crystal  space group  case  theory  remark  result  observed
BaMg2Zn2Si3  P-4m2, No. 115  neutral Si-on-Mg antisite (Si_Mg), 32-atom supercell, elemental reference states  PET-OMat-S (machine-learned potential)  -  formation energy E_f 0.7 eV  -
Mg2CdZn3O6  P3m1, No. 156  In substituting for Cd (In_Cd), 1 out of 4  PBEsol  doubtful: it includes the strain energy of another functional's geometry  substitutional energy 0.4 eV  -
wolframite-type MnMoO4  P2/c  V substituting for Mo, 1 in 4  PBEsol+U  -  calculated energy of the lowest unoccupied state relative to the highest occupied state 0.000 eV  -
Sb2Te3  Pnma  -  PBE+D3(BJ)  -  unit cell dimension a 12.49 angstrom; b 4.217 angstrom; unit-cell parameter c 12.02 angstrom; density ρ 6.572 g/cc; average nearest-neighbor distance 2.911 angstrom; mean spacing of neighbouring layers 6.244 angstrom  Sb2Te3 (R-3m): density 6.44 g/cm³ (298 K)
ordered Hf0.75Zr0.25C  Cmmm, No. 65  neutral Zr monovacancy (V_Zr), calculated in a cell of 32 atoms  PBEsol  -  average outward movement of the atoms coordinating the defect site 0.090 angstrom; greatest distance moved by any host atom 0.095 angstrom  -
MoSSe  P-6m2, No. 187  -  MS2  -  calculated max. energy gap near EF 0.528 eV; calculated energy of the lowest unoccupied state relative to the highest occupied state 0.528 eV  MoSSe (P3m1): optical gap 1.68 eV (film, 1 layer, photoluminescence)
SnSi4C3Ge2  R3m, No. 160  P substituting for Ge (P_Ge) (site 1 of 2), 1 out of 8  GFN1-xTB (tight binding)  -  density of states within about 0.4 eV of the Fermi energy 0.104 states/eV per atom  -
Mg4S3Te  Pm  Sb substituting for Te (site 2 of 2), 1 in 4  PBEsol  -  substitutional energy 2.1 eV  -
MoSi2-type Au2Al (001)  -  8.7 Å thick film  PW91  -  work function 4.5 eV  -
hexagonal FeTe (11-20)  -  6.0 Å thick film  r2SCAN  doubtful  work function 4.6 eV  FeTe (P4/nmm): work function 4.43 eV (film, 10 layers, (001) face, UPS)
Sn2GeSi5  R3m  -  WC  -  density of states within about 0.4 eV of the Fermi energy 0.067 states/eV per atom  -
cubic AlP (110)  -  7.7 Å thick film  r²SCAN+D3(BJ)  doubtful: it includes the strain energy of another functional's geometry  γ_surf 1.2 J/m²  -
Au2BrCl  I41md  -  PBEsol  -  electron effective mass 0.17 m0  -
MgZn3S2Se2 (11-20)  P3m1, No. 156  3.9 Å thick film  PBEsol  -  average nearest-neighbor distance 2.310 angstrom; height difference between the highest and lowest nuclei in the film 2.722 angstrom; closest atom–atom distance 2.241 angstrom  -
Sn3SeTe2 (10-10)  P-3m1, No. 164  11.4 Å thick film  PBEsol  -  γ_surf 0.4 J/m²  -
Sc4AlInN6  C2/m  -  PBE  -  density ρ 4.984 g/cc; average nearest-neighbor distance 2.194 angstrom; unit cell dimension a 16.31 angstrom; b 3.185 angstrom; unit-cell parameter c 5.521 angstrom; angle β between the conventional lattice vectors a and c 109.5 °  -